- chalcopyrite CuGaS2 (I-42d): r²SCAN hole effective mass (harmonic mean over directions) 0.428 m_e [measured: hole mass 0.69 m_e (single crystal, Hall-effect analysis)]
- ordered Mo0.5W0.5STe (P3m1), 1 + 1 superlattice: PBE+D3(BJ) mass density 8.153 g/cm³, mean nearest-neighbour (NN) spacing 2.519 Å, lattice parameter a 3.318 Å, lattice parameter c 12.80 Å, W–neighbour distance averaged over the 6 closest atoms 2.572 Å, Mo–neighbour distance averaged over the 6 closest atoms 2.565 Å
- cesium peroxide (CsO) (Immm): HSE06@PBE calculated band gap Eg 3.41 eV
- FeCoB2 (Amm2): PBE (remark: doubtful: it includes the strain energy of another functional's geometry) formation enthalpy -0.37 eV per atom